With r2SCAN, we obtain for a substitutional Ge impurity at the vanadium site (Ge_V) in zircon-type yttrium vanadate (1 in every 6 substituted) a lattice constant a of 7.130 Å, a unit-cell parameter c of 6.319 Å, an average distance from the dopant site to its 4 nearest neighbors of 1.752 Å and a change in average atomic volume of 0.348 %.

Calculations on Cd substituting for Pd (site 4 of 4) in ZrMn2Pd9 [P4/mmm] (1 in 18) with PBEsol yield a lattice constant a of 3.901 Å, a unit-cell parameter c of 11.80 Å, an average distance from the dopant site to its 12 nearest neighbors of 2.817 Å and a change in average atomic volume of 1.380 %.

Calculations on Zr₄NbGa₃ [I4/mcm] with r2SCAN yield a lattice constant a of 10.77 Å, a unit-cell parameter c of 5.304 Å, a ρ_calc of 7.196 g/cc, a mean NN distance of 2.776 Å and a minimum atomic pair distance r_min of 2.652 Å.

Calculations on a substitutional P impurity at the O site (PO) in cassiterite (tin(IV) oxide) (dopant: P, 6.25%) with r2SCAN yield a lattice constant a of 4.867 Å, a unit-cell parameter c of 3.251 Å, an average distance from the dopant site to its 3 nearest neighbors of 2.376 Å and a change in average atomic volume of 6.133 %.

With r2SCAN, we obtain for Zr₃NiCu₂Al₃ [P6̄2m] a lattice constant a of 6.522 Å, a unit-cell parameter c of 3.973 Å, a ρ_calc of 6.132 g/cc, a mean NN distance of 2.571 Å and a minimum atomic pair distance r_min of 2.521 Å.

With r2SCAN+rVV10, we obtain for a substitutional I impurity at the Se site (ISe) (site 2 of 4) in Ta₂WSe₄Te₂ [P3m1] (1 in every 16 substituted) a lattice constant a of 3.486 Å, a unit-cell parameter c of 20.89 Å, an average distance from the dopant site to its 3 nearest neighbors of 2.867 Å and a change in average atomic volume of 1.464 %.

With r2SCAN, we obtain for LaAuGe [P6̄m2] a lattice constant a of 4.434 Å and a unit-cell parameter c of 4.254 Å.

Calculations on a Zn atom occupying a B lattice site in LiK$_{2}$BO$_{3}$ [C2] (1 in 4) with r2SCAN yield a lattice constant a of 8.716 Å, a length of lattice vector b of 6.259 Å, a unit-cell parameter c of 7.468 Å, an average distance from the dopant site to its 3 nearest neighbors of 1.807 Å and a change in average atomic volume of 5.298 %.

With r2SCAN, we obtain for Hf₂Nb₂CN₃ [P4/mmm] a lattice constant a of 4.478 Å and a unit-cell parameter c of 4.515 Å.

Calculations on Mg₃Ir₂ZnSi₂ [Cm] with r2SCAN yield a lattice constant a of 7.154 Å, a length of lattice vector b of 4.141 Å, a unit-cell parameter c of 8.651 Å, a ρ_calc of 7.502 g/cc, a mean NN distance of 2.568 Å and an average distance between Zn and its 11 nearest neighbours of 2.773 Å.

With PBEsol, we obtain for Ag₂ClBr [I4̄2d] a lattice constant a of 5.999 Å, a unit-cell parameter c of 12.05 Å, a ρ_calc of 5.071 g/cc, a mean NN distance of 2.577 Å and an average distance between Br and its 4 nearest neighbours of 2.654 Å.

With r2SCAN, we obtain for Mn substituting for Y in Y2C3N6 [C2/m] (1 in 6) a lattice constant a of 14.37 Å, a length of lattice vector b of 3.717 Å, a unit-cell parameter c of 5.205 Å and a change in average atomic volume of -2.052 %.

With PBEsol, we obtain for a substitutional Ru impurity at the Sr site (RuSr) in antiferrodistortive strontium titanium trioxide (1 in every 8 substituted) a lattice constant a of 5.445 Å, a unit-cell parameter c of 7.830 Å, an average distance from the dopant site to its 12 nearest neighbors of 2.717 Å and a change in average atomic volume of -1.253 %.

With HSE06, we obtain for a substitutional vanadium impurity at the Sc site in wolframite-type scandium orthoniobate [P2/c] (1 in every 4 substituted) a lattice constant a of 4.761 Å, a length of lattice vector b of 5.658 Å, a unit-cell parameter c of 5.069 Å, an average distance from the dopant site to its 6 nearest neighbors of 2.039 Å and a change in average atomic volume of -1.547 %.

Calculations on In₂Ga₂S₅Se [C2] with HSE06 yield a lattice constant a of 11.17 Å, a length of lattice vector b of 6.426 Å, a unit-cell parameter c of 6.900 Å, a ρ_calc of 4.892 g/cc, a mean NN distance of 2.478 Å and a ∠(a, c) of the conventional cell of 123.5 degrees.

Calculations on CsRbNa4As2 [Pmm2] with HSE06 yield a lattice constant a of 5.092 Å, a length of lattice vector b of 6.999 Å, a unit-cell parameter c of 7.410 Å, a ρ_calc of 2.893 g/cc, a mean NN distance of 3.190 Å and an average distance between As and its 6 nearest neighbours of 3.022 Å.

With r2SCAN, we obtain for CaLaAuCu [F4̄3m] a lattice constant a of 7.290 Å.

Calculations on a substitutional Hf impurity at the In site (HfIn) in chalcopyrite copper indium ditelluride (1 in every 8 substituted) with r2SCAN yield a lattice constant a of 6.231 Å, a unit-cell parameter c of 12.52 Å, an average distance from the dopant site to its 4 nearest neighbors of 2.778 Å and a change in average atomic volume of 0.215 %.

Calculations on fergusonite lutetium orthoniobate with r2SCAN yield a lattice constant a of 7.010 Å, a length of lattice vector b of 10.83 Å and a unit-cell parameter c of 5.054 Å. In the lab, it shows a = 6.981, b = 10.827, c = 5.041 Å (single crystal, single-crystal X-ray diffraction, on the paper's own axes).

Calculations on UCu₂Ge₂ [I4/mmm] with PBEsol yield a lattice constant a of 3.970 Å and a unit-cell parameter c of 10.29 Å. Experimentally, UCu2Ge2 (I4/mmm) has a = 4.063, c = 10.229 Å (polycrystal, X-ray powder diffraction).

With HSE06, we obtain for SrLa₂RuO₆ [R3̄] a lattice constant a of 6.094 Å and a unit-cell parameter c of 13.73 Å.

Calculations on a substitutional Au impurity at the Ag site (AuAg) in MgAgSn [I4/mmm] (1 in every 10 substituted) with r2SCAN yield a lattice constant a of 3.241 Å, a unit-cell parameter c of 24.66 Å, an average distance from the dopant site to its 8 nearest neighbors of 2.815 Å and a change in average atomic volume of 0.082 %.

With r2SCAN, we obtain for I substituting for Se (site 1 of 3) in Cd5HgSe3Te3 [P3m1] (1 in 9) a lattice constant a of 4.547 Å, a unit-cell parameter c of 22.15 Å, an average distance from the dopant site to its 4 nearest neighbors of 3.097 Å and a change in average atomic volume of 2.806 %.

Calculations on cobalt monoboride (CoB) [I4₁/amd] with r2SCAN yield a lattice constant a of 2.930 Å, a unit-cell parameter c of 14.24 Å, a ρ_calc of 7.578 g/cc, a mean NN distance of 1.920 Å and a minimum atomic pair distance r_min of 1.802 Å. Experiment gives CoB (orthorhombic, Pnma) a density of 7.25 g/cm³.

Calculations on Pd substituting for Cu (next to 3 Co, 6 Cu and 3 Ru) in Ru3Co7Cu4 [P3m1] (25% Pd) with PBEsol yield a lattice constant a of 2.579 Å, a unit-cell parameter c of 28.52 Å, an average distance from the dopant site to its 12 nearest neighbors of 2.636 Å and a change in average atomic volume of 2.112 %.

With r2SCAN, we obtain for a substitutional Pd impurity at the Rh site (PdRh) (9-fold site) in YRh₄Ga₆ [P6̄m2] (1 in every 12 substituted) a lattice constant a of 7.361 Å, a unit-cell parameter c of 3.788 Å, an average distance from the dopant site to its 9 nearest neighbors of 2.636 Å and a change in average atomic volume of 0.257 %.

With r2SCAN, we obtain for TiMoNi₂Al₄ [Pmm2] a lattice constant a of 2.804 Å, a length of lattice vector b of 4.345 Å and a unit-cell parameter c of 9.061 Å.

Calculations on a substitutional Ga impurity at the Zn site (GaZn) in stannite CZGeSe [I4̄2m] (1 in every 4 substituted) with r2SCAN yield a lattice constant a of 5.619 Å, a unit-cell parameter c of 11.15 Å, an average distance from the dopant site to its 4 nearest neighbors of 2.447 Å and a change in average atomic volume of 1.097 %.

Calculations on a substitutional Y impurity at the La site (YLa) (next to 4 Ag, 6 La and 4 Zn) in La₄AgZn₃ [P4/mmm] (1 in every 16 substituted) with r2SCAN yield a lattice constant a of 3.763 Å, a unit-cell parameter c of 14.93 Å, an average distance from the dopant site to its 14 nearest neighbors of 3.403 Å and a change in average atomic volume of -1.378 %.

Calculations on Co substituting for Ni (next to 1 Ti and 7 Zn) in TiNi3Zn2 [P-3m1] (16.7% Co) with r2SCAN yield a lattice constant a of 4.090 Å, a unit-cell parameter c of 9.945 Å, an average distance from the dopant site to its 8 nearest neighbors of 2.487 Å and a change in average atomic volume of -0.411 %.

With r2SCAN, we obtain for Mg₃Ga₂SnO₈ [Cm] a lattice constant a of 16.95 Å, a length of lattice vector b of 3.275 Å and a unit-cell parameter c of 5.658 Å.

Calculations on Sr₂MnZnO₂S₂ [Cm] with r2SCAN yield a lattice constant a of 6.816 Å, a length of lattice vector b of 3.941 Å and a unit-cell parameter c of 11.61 Å.